When a nanosheet of monoclinic S1 Se1 Zr1 in C2/m, #12 (2 layers) is calculated with LDA, the hole mass (harmonic mean over directions) is 0.204 m_e.

As measured, Co (cubic close-packed (fcc), nanocrystalline, Fm-3m) has an ordered moment of 1.8 μB (film, 21.6 nm, for Co, 300 K, SQUID magnetometry). When β-cobalt metal is calculated with PBEsol, the density of states within about 0.2 eV of the Fermi level is 1.142 states/eV per atom, the mean Fermi velocity is 3.741 10⁵ m/s, the spin polarisation near the Fermi level is -73.82 % and the largest spin moment on one atom is 1.612 μB.

Experiment gives SiC (P63mc) a = 3.08 Å (4H, may contain about 1 at% Al, X-ray diffraction). When 4H-carborundum is calculated with PBEsol, the lattice constant a is 3.084 Å and the lattice constant c is 10.10 Å.

When a nanosheet of rhombohedral Bi1 Sb1 Se3 in R3m, #160 (1 layer) is calculated with HSE06+D3(BJ) (remark: doubtful), the electron affinity is 4.90 eV.

We ran PBE on the (100) orthorhombic ordered PdGe0.5Si0.5 surface in Pmma, #51 (7.3 Å film) and found that its density of states within about 0.2 eV of the Fermi level is 0.375 states/eV per atom.

We ran PBE on tetragonal Ca1 S2 Se2 Sn3 in P4/mmm, #123 and found that its volume is 26.0 Å³ per atom.

We ran PBE on a neutral Fe-on-Li antisite defect in tetragonal Fe1 Li1 P1 in P4/nmm, #129 (24-atom cell, from the pure elements) and found that its defect formation energy is 1.44 eV.

We ran LDA on the (001) tetragonal N3 Nb1 Ti2 surface in I4/mmm, #139 (6.4 Å film) and found that its surface energy is 1.81 J/m².

We ran HSE06@PBE on the (11-20) trigonal ordered Mg0.5Zn0.5O surface in P3m1, #156 (4.9 Å film) and found that its electron affinity is 3.30 eV.

When the (11-20) trigonal ordered Cd0.5Mg0.5Te surface in P3m1, #156 (9.3 Å film) is calculated with r²SCAN, the ionization potential is 5.96 eV.

We ran HSE06@PBE on a sheet of brucite H2MgO2 in P-3m1 (4 layers) and found that its ionization potential is 5.82 eV.

When tetragonal Al2 N1 P1 in P-4m2, #115 is calculated with PBE, the volume is 15.1 Å³ per atom.

When orthorhombic Ba2 Hf1 O9 Sr1 Ti2 in Cmmm, #65 is calculated with PBEsol (remark: doubtful: the cell and its end members may not have kept one structure), the energy of mixing from Ba2SrTi3O9 and Ba2SrHf3O9 in the Cmmm structure is 10.14 meV/atom.

Experiment gives Ni (Fm-3m) a mean surface energy of 2.3 J/m². We ran CHGNet 0.3.0 (machine-learned potential) on the (10-10) surface of hcp Ni in P63/mmc (17.2 Å film) and found that its surface energy is 1.82 J/m².

When a neutral Rb vacancy (site 2 of 2) in Rb2Sn2O3 in R-3m (28-atom cell, from the pure elements) is calculated with MACE-MPA-0 (machine-learned potential), the defect formation energy is 1.75 eV.

When monoclinic ordered In0.5Ga0.5Se in Cm, #8 is calculated with HSE06@PBE, the calculated smallest direct gap is 1.098 eV.